SmCoGa4 (Cmcm): theory against experiment

Volume. Calculations give 16.94 Å³/atom with r²SCAN+rVV10, 17.65 Å³/atom with PBE and 17.12 Å³/atom with r²SCAN. Measurements give 17.32 Å³/atom (293 K, diffraction).